DFT results

HSE run on hexagonal La2O3 [#164] finished: calculated E_g^dir = 5.402 eV [experiment: La2O3 (C-form, Ia-3): optical gap = 5.6 eV (film, onset of strong absorption, UV absorption edge)]
GW (G₀W₀@PBE) run on monoclinic Al3PAsSb [#8], ε_biax = +3% in the (001) plane finished: calculated electronic band gap = 1.57 eV
GGA-PBEsol run on monoclinic Ge3Zn5O8 [#6] finished: electron effective mass m* = 0.60 mₑ
GGA-PBE run on monoclinic Hf3Zr4N7 [#12], ε_biax = +3% in the (100) plane finished: maximum distance from N to its first-shell neighbors = 2.379 Å, lattice strain Δd/d_0 of the (100) planes = -2.208 %
HSE06@PBE run on orthorhombic Al3PAs2 [#36], uniaxially strained by +1.5% along [010] finished: calculated E_g^dir = 2.564 eV
PET-MAD-S 1.6 (machine-learned potential) run on Ir2Pd [I4/mmm], -4.5% uniaxial strain along [001] finished: atomic volume = 14.2 Å³/atom
r²SCAN run on CoRuSi2 [P4/mmm] finished: density of states within about 0.2 eV of the Fermi energy = 0.426 states/eV per atom, average electron speed at the Fermi level = 4.004 10⁵ m/s
HSEsol run on GeSe, sheet finished: calculated electronic band gap = 1.21 eV
PBE0 run on Cd2SeTe [R3m] finished: calculated E_g^dir = 1.521 eV
GGA-PBE run on cubic Sc4MnRu6Ge6 [#229] finished: calculated E_CBM − E_VBM over the mesh k-points only (may exceed the true E_g, taken as 0 if below 0.1 eV) = 0.00 eV
GGA-PBEsol run on orthorhombic W2MoSi6 [#21] (remark: without LO-TO splitting) finished: highest phonon wavenumber at q = 0 (without LO–TO splitting) = 421 cm-1
MACE-MPA-0 (machine-learned potential) run on rhombohedral BVSi2 [#160] finished: compression modulus = 147 GPa
GGA-PBE run on anti-NiAs-type NbN, 5 GPa finished: volume strain ε_V = -1.517 %
MACE-MPA-0 (machine-learned potential) run on orthorhombic NiIn3 [#71] (remark: without LO-TO splitting) finished: highest phonon wavenumber at q = 0 (without LO–TO splitting) = 193 cm-1
MACE-MPA-0 (machine-learned potential) run on rhombohedral Fe2Co4InSi [#166] finished: formation energy from the elements = -0.14 eV/atom
WC run on GeTiO3 [Pm-3m] (remark: doubtful) finished: orientationally averaged effective hole mass (harmonic average) = 1.843 mₑ
GGA-PBEsol run on hexagonal Be2LuN2Cl [#187] finished: calculated electronic band gap = 0.86 eV
PET-OMat-S (machine-learned potential) run on hexagonal BaAu2 [#191] finished: atomic volume = 29.4 Å³/atom [experiment: volume = 27.44 Å³/atom (diffraction)]
PET-OMat-S (machine-learned potential) run on K2NiF4-type Rb2MnF4, ε_biax = +1.5% in the (001) plane finished: elastic strain energy = 1.834 meV atom⁻¹, mean in-plane stress σ_∥ (positive = tensile) = 1.021 GPa
PBE+D4 run on CdCl2 [R-3m], +4.5% biaxial strain in the (0001) plane finished: calculated E_g^dir = 3.019 eV [experiment: unstrained CdCl2 (R-3m): band gap = 6.4 eV (single crystal, near-normal-incidence reflectance)]
MS2 run on GaSb-I finished: atomic volume = 28.5 Å³/atom
GGA-PBEsol run on monoclinic Ni4Si3Ge [#6] finished: density of states within about 0.2 eV of the Fermi energy = 0.274 states/eV per atom
LDA run on tetragonal YScN2 [#123] finished: atomic volume = 12.5 Å³/atom
GGA-PBEsol run on cubic RbCaF3 finished: compression modulus = 54 GPa [experiment: bulk modulus = 50.33 GPa (cubic perovskite, 298 K, adiabatic, from single-crystal elastic constants, ultrasonic pulse)]